Simulation summary

CoCaOS (Cmc2₁), [010]–[100] shear strain: +1.5% | HISS | maximum local spin moment: 2.488 μ_B | elastic strain energy: 0.485 meV atom⁻¹ | shear stress: 0.603 GPa [measured: unstrained CoCaOS (P63mc): ordered moment 2.72 μB (for Co, 8 K, neutron powder diffraction)]
CdBe₂Se₂Te (Cmc2₁) | r2SCAN+D4 | cell volume per atom: 21.8 Å^3/atom